Compound; Space group; Case; experiment; Theory; Remark; Result
B20 PtAl; P213; Bi substituting for Pt, 1 in 16; -; optB88-vdW; -; average DOS within approximately ±0.4 eV of the Fermi level 0.242 states/eV per atom
AlCr₅; Cmmm; -; -; r2SCAN; doubtful: so small a gap may close between the k-points; calculated band gap 0.02 eV
CN₂Ti₃; P4/nmm; neutral titanium vacancy (V_Ti) (next to 6 N), 48 atoms/cell; -; PBEsol; -; average DOS within approximately ±0.4 eV of the Fermi level 0.308 states/eV per atom
Bi₂In₃La; C2/c; (001)-oriented surface, 13.8 Å slab; -; HSE06; -; work function Φ 4.06 eV
AlBiTe₃; P2₁/m; (001)-oriented surface, 21.4 Å slab; -; HISS+SOC; -; calculated band gap 0.25 eV
Cl₅Cs₂Ni; I4mm; (100)-oriented surface, 14.4 Å slab; -; PBEsol; -; total magnetic moment per atom 0.12 Bohr magnetons per atom
OsSi₃Th; I4mm; silicon-site germanium (Ge_Si) (5-fold site), doped with 6.67% germanium; -; HSE06; -; average DOS within approximately ±0.4 eV of the Fermi level 0.271 states/eV per atom
F₅InTi; Imm2; (010)-oriented surface, 13.4 Å slab; -; HSE12; -; calculated band gap 2.22 eV
Ge₃Te₄; C2/m; (001)-oriented surface, 12.4 Å slab; -; r2SCAN; -; average DOS within approximately ±0.2 eV of the Fermi level 0.358 states/eV per atom
CuNiSn₂; P3̄m1; tin-site lead (Pb_Sn), substituted fraction x = 1/18; -; HISS; -; average DOS within approximately ±0.4 eV of the Fermi level 0.291 states/eV per atom
AgS₄YZr; Imma; sulfur-site arsenic (As_S) (next to 1 Ag, 2 Y and 1 Zr), substituted fraction x = 1/16; -; HSE06; doubtful: the k-mesh, or the interpolation on it, may be too coarse; calculated largest energy gap near the Fermi level 0.710 eV
copper(II) tantalate; Imm2; tantalum-site niobium (Nb_Ta), substituted fraction x = 1/8; -; MACE-MPA-0 (machine-learned potential); -; ΔE_sub 1.08 eV
dititanium carbide; Fd3̄m; carbon-site phosphorus (P_C), doped with 25% phosphorus; -; HSEsol; -; average DOS within approximately ±0.4 eV of the Fermi level 0.500 states/eV per atom
ZrV3C4; R-3m; (11-20) surface, 7.5 Å film; -; r2SCAN; -; surface formation energy 2.91 J/m^2
silver monobromide; -; slab cut parallel to the (110) plane, thickness ≈ 14 Å; -; LDA; -; conduction band minimum below the vacuum level 4.69 eV
Ta3Pd; Cmmm; (100) surface, 6.9 Å film; -; r2SCAN+SOC; -; surface formation energy 2.79 J/m^2
BaPtTe; P63/mmc; (11-20) surface, 6.9 Å film; -; SevenNet-l3i5 (machine-learned potential); -; surface formation energy 0.52 J/m^2
Mo₅TiV₆; Cmmm; (010)-oriented surface, 12.9 Å slab; -; r2SCAN; -; work function Φ 4.73 eV
BaAuNiSn2; -; (100) film, about 9 Å thick (on the ordered crystal's own axes), with Ge for the outermost Sn; -; HSE12s; -; work function Φ 3.76 eV
Fe₇GaN₂; Fm3̄m; neutral nitrogen vacancy (V_N), 40 atoms per supercell, pure elements as reference; -; PBEsol; -; energy of formation 1.35 eV
V2TiO5; Cmcm; (001) surface, 14.6 Å film; -; PBEsol; -; "average DOS within approximately ±0.2 eV of the Fermi level 0.727 states/eV per atom; spin polarization ratio near the Fermi energy 99.38 %"
Hf₂RuTa; P4/mmm; (110)-oriented surface, 9.1 Å slab; -; HSE06; -; work function Φ 4.28 eV
KLiS; P4/nmm; (100)-oriented surface, 12.8 Å slab; -; HSE06; -; "mean nearest-neighbour (NN) spacing 2.652 Å; vertical distance between the film's topmost and bottommost nuclei 10.94 Å; shortest interatomic distance d_min 2.349 Å"
AgAuLaPd; R3m; (112̄0)-oriented surface, 11.5 Å slab; -; HSE06; -; calculated band gap 0.00 eV
zirconium(IV) selenide; Pca2₁; -; ZrSe2 (P-3m1): smallest direct gap = 1.61 eV; HSE06@PBE; -; calculated smallest direct gap 1.833 eV
AlNiPdRh; F4̄3m; neutral nickel-on-palladium antisite defect (Ni_Pd), 32 atoms/cell; -; PBEsol; -; "average DOS within approximately ±0.4 eV of the Fermi level 1.184 states/eV per atom; spin polarization ratio near the Fermi energy -46.63 %; net μ_spin per cell 7.112 μB; largest local magnetic moment (spin contribution) 0.627 μB"
GeHf₃Si₂Ti₃; P6̄2m; (101̄0)-oriented surface, 12.1 Å slab; -; r2SCAN; -; average DOS within approximately ±0.2 eV of the Fermi level 0.815 states/eV per atom
CrPd2Au; P4/mmm; -; -; PBEsol; -; "average DOS within approximately ±0.4 eV of the Fermi level 0.910 states/eV per atom; spin polarization ratio near the Fermi energy 74.56 %; largest local magnetic moment (spin contribution) 3.164 μB"
AsBaIn; Pnma; -; -; HSE06; doubtful: it includes the strain energy of another functional's geometry; enthalpy of formation -0.95 eV per atom
IrNiGe2Si2; R-3m; neutral Ir vacancy, 24-atom cell; -; HISS; -; average DOS within approximately ±0.4 eV of the Fermi level 0.239 states/eV per atom
titanium trialuminide; I4/mmm; titanium-site zirconium (Zr_Ti) (site 1 of 2), doped with 25% zirconium; -; SCAN; -; average DOS within approximately ±0.4 eV of the Fermi level 0.359 states/eV per atom
iridium(VI) oxide; R3̄c; (112̄0)-oriented surface, 9.6 Å slab; -; HSE06; doubtful: it includes the strain energy of another functional's geometry; surface formation energy 0.61 J/m^2